DFT results

formula, space group, system, measured, theory, remark, volume [Å³ per atom]
NdTe3, No. 63, -, NdTe3 (Ama2): volume 30.64 Å³/atom (diffraction), r²SCAN+rVV10, -, 31.3
Cl3OY2, No. 12, -, -, r²SCAN+rVV10, -, 21.7
AsMnNi, No. 189, -, -, r²SCAN, -, 13.7
AsSc4Te4, No. 12, -, -, r²SCAN+rVV10, -, 26.1
TixTa1−xFe2 (x = 0.5), No. 194, random substitutional alloy, -, r²SCAN, -, 13.4
AlP1−xAsx (x = 0.892), No. 216, random substitutional alloy, -, r²SCAN, -, 22.6
BaxPb1−xTiO3 (x = 0.476), No. 99, random substitutional alloy, -, r²SCAN, -, 13.0
(TaxNb1−x)2O5 (x = 0.25), No. 15, random substitutional alloy, -, r²SCAN, -, 12.1
CaNiO3, No. 186, -, -, r²SCAN, -, 11.2
AgxCu1−xGaO2 (x = 0.1), No. 166, random substitutional alloy, -, r²SCAN, -, 11.0
YMg1−xZnx (x = 0.767), No. 221, random substitutional alloy, -, r²SCAN, -, 23.7
Al4C2.625Si0.375, No. 166, random substitutional alloy, -, r²SCAN, "The cell didn't keep the structure that is given, since its atoms lie 0.31 Å (rms) from their sites, so its values are those of a distorted form", 12.5
Ca4Fe9O17, C2, -, -, r²SCAN, -, 11.6
As2Ba2Mn3O2, No. 139, -, -, r²SCAN, -, 19.7
V3Se3Te, C2/m, random alloy, -, r²SCAN, -, 20.6
Cl6INb3Te, No. 156, -, -, r²SCAN+rVV10, -, 25.8